DFT results

ordered Si$_{0.5}$Ge$_{0.5}$ [P$\bar{6}$m2], +2% uniaxial strain along [11-20] | PBEsol (remark: without LO-TO splitting) | highest Γ-point phonon frequency 459 1/cm [expt.: Si0.5Ge0.5 (diamond-type random alloy, Fd-3m): highest zone-centre phonon 490 cm⁻¹ (film, 300 K, Raman scattering)]
rock-salt TaC [Fm-3m] | LDA | cell volume per atom 10.7 Å³/atom [expt.: volume 11.04 Å³/atom (diffraction)]
Pt$_{8}$Bi$_{2}$Te [P4/mmm], at 4.5 GPa | r²SCAN | electronic density of states near the Fermi level (within about 0.4 eV) 0.377 states/eV per atom
Ba$_{2}$CaWO$_{6}$ [I4/m], -1.2% biaxial strain in the (110) plane | PBEsol | static dielectric constant ε$_{0}$ 25.8